LiMg3In2 (space group P-62m) / r²SCAN / net magnetic moment μ 0.00 Bohr magnetons per atom
CaPd<sub>2</sub>CuAs (space group P4/nmm, #129) / r2SCAN+rVV10 / volume per atom 17.6 Å³ per atom
ordered ZrBr<sub>0.5</sub>Cl<sub>0.5</sub> (space group R3m, #160) / r2SCAN+rVV10 / ρ 5.19 g/cm3 / E<sub>coh</sub> 5.07 eV/atom / DOS(E<sub>F</sub>) 0.185 per eV per atom
B2 CaCd (space group Pm-3m, #221) / r²SCAN / width of the spectral range with hyperbolic behavior 0.00 eV / chroma C* 12 / color coordinate L* 75 / a* value -10 / CIE 1976 colour parameter b* -7 / lowest of the three principal plasma energies 6.47 eV
LiNdTi<sub>2</sub>O<sub>6</sub> (space group Pbcm, #57) / HSE (remark: 4f levels left out) / theoretical E<sub>g</sub> 4.24 eV
Ga<sub>2</sub>GeO<sub>5</sub> (space group C2/m, #12), temperature: 300 / Boltzmann equation in r2SCAN / direction-averaged lattice contribution to the thermal conductivity at 300 K from Boltzmann transport theory at the r2SCAN level 14.07 W/m-K
AgTa<sub>4</sub>S<sub>8</sub> (space group Pm, #6) / r2SCAN+rVV10 / current spin polarisation (positive for majority spin) 0.0 % / root mean square Fermi velocity 3.05 10⁵ m/s / ω<sub>p</sub>,min over all directions 0.44 eV / ρλ product 32.7 10⁻¹⁶ Ω m² / ρ × λ (best axis) 15.3 10⁻¹⁶ Ω m² / ρλ along the worst axis 691.9 10⁻¹⁶ Ω m²
NaCdP (space group P4/nmm, #129) / HSE / theoretical E<sub>g</sub> 0.96 eV
Ba<sub>3</sub>Sc<sub>2</sub>WO<sub>9</sub> (space group P-3m1, #164) / a calculation of effective masses (r2SCAN on HSE06's structure, without spin-orbit coupling) / effective hole mass m<sub>h</sub>* along the direction of smallest mass 1.82 m₀ / highest hole effective mass in any crystal direction 4.73 m₀ / vertical energy spacing from the valence band edge to the next band below 0.06 eV / minimum interband spacing to the next-higher band over near-edge electron states 0.07 eV / smallest energy separation to the next band among states near the valence band maximum 0.01 eV
SrPt (space group Cmcm) / r2SCAN+rVV10 / net magnetic moment μ 0.00 Bohr magnetons per atom
PbIF (space group Pnma) / r2SCAN+rVV10 / volume per atom 26.9 Å³ per atom; vs measured: PbIF (P4/nmm): volume = 26.33 Å³/atom (293 K, diffraction)
SrHf(PO4)2 (space group C2/m) / r²SCAN / ε<sub>∞</sub> 2.83 / lowest zone-center optical phonon frequency -32 cm^-1 / maximum phonon frequency ω<sub>max</sub> at Γ (with NAC) 1211 cm^-1
Na<sub>2</sub>ZnI<sub>4</sub> (space group P2<sub>1</sub>, #4) / GGA-PBE / ρ 3.53 g/cm3 / signed distance to the hull of all other phases (positive above) 31 meV/atom / E<sub>coh</sub> 2.18 eV/atom
TcPtB (space group R-3m, #166) / r²SCAN / volume per atom 12.0 Å³ per atom
Li<sub>2</sub>Ni<sub>2</sub>TiO<sub>5</sub> (space group C2/m, #12) / r²SCAN / ρ 4.93 g/cm3 / signed distance to the hull of all other phases (positive above) 23 meV/atom / E<sub>coh</sub> 5.30 eV/atom
RhPdPt<sub>2</sub>H (space group R3m, #160) / r²SCAN (remark: the magnetic order is undecided) / largest local moment 0.65 μB / saturation magnetisation μ_0M_s 0.33 T / magnitude of the spin polarisation of the Fermi-level density of states 20 % / energy change from FM to the most stable non-FM ordering 1 meV per magnetic atom
MgZn3Ti2O8 (space group C2/c) / r²SCAN / ρ 4.93 g/cm3 / E<sub>coh</sub> 5.29 eV/atom
WC (space group P63/mmc) / r²SCAN / formation energy per atom -0.09 eV/atom; vs measured: WC (simple hexagonal metal sublattice, P-6m2): formation enthalpy = -41 kJ/mol (298 K)
Zr<sub>2</sub>NH (space group P3m1, #156) / GGA-PBEsol / volume per atom 12.3 Å³ per atom
PbSnS2 (space group R3m) / r2SCAN+rVV10 / m<sub>e</sub>* 0.16 m₀
Rh<sub>3</sub>Sb (space group Pm-3m, #221) / r²SCAN / ρ 11.81 g/cm3 / signed distance to the hull of all other phases (positive above) 9 meV/atom / E<sub>coh</sub> 4.99 eV/atom / DOS(E<sub>F</sub>) 0.38 per eV per atom
Lu<sub>2</sub>Rh (space group I4/mmm, #139) / r2SCAN, for the best-conducting or the mean polarisation / lowest plasmon energy ħω_p (highest-conductivity or averaged polarization) 13.43 eV
Zn(NO<sub>3</sub>)<sub>2</sub> (space group R3, #146) / r2SCAN+rVV10 / net magnetic moment μ 0.00 Bohr magnetons per atom
Zn<sub>5</sub>Sb<sub>2</sub>Br<sub>4</sub> (space group P321, #150) / r2SCAN+rVV10 / formation energy per atom -0.45 eV/atom